We ran HSE on NaBaIrH6 [F-43m] and found that its calculated widest gap near the Fermi level is 4.461 eV and its calculated gap between filled and empty levels is 4.461 eV.
We ran r²SCAN on the (11-20) surface of HfNiP [P63/mmc] (3.7 Å film) and found that its density of states within about 0.2 eV of the Fermi level is 0.729 states/eV per atom.
When a neutral missing Nb atom (site 3 of 6) in Nb14WPt [Cmmm] (simulation box of 32 atoms) is calculated with r2SCAN+D3(BJ), the density of states within about 0.4 eV of the Fermi level is 0.976 states/eV per atom.
We ran RS-DDH+SOC on a Lu dopant on a Bi site (site 2 of 2) in BiTaO4 [P-1] (1 in every 4 substituted) and found that its calculated widest gap near the Fermi level is 4.207 eV and its calculated gap between filled and empty levels is 4.207 eV. In experiments on undoped BiTaO4 (P-1), the band gap is 3.06 eV (powder, UV-vis diffuse reflectance).
When BaAgSi [Immm] is calculated with PET-OMat-S (machine-learned potential), the bulk modulus is 41 GPa.
We ran r2SCAN+rVV10 on the (100) face of Co3Ga [I4/mmm] (t_film = 3.6 Å) and found that its net moment is 1.33 μB per atom.
We ran HSE on a neutral U-on-Na antisite in Na2UF6 [P321] (27-atom cell) and found that its calculated widest gap near the Fermi level is 0.920 eV, its calculated gap between filled and empty levels is 0.288 eV, its net spin moment of the cell is 11 μB and its largest spin moment on one atom is 2.331 μB.
When a (100) thin film of CoZnSn (≈10-Å-thick layer with the outermost Co substituted by Mn, indices in the ordered crystal's lattice basis) is calculated with GGA-PBEsol, the net moment is 0.46 μB per atom.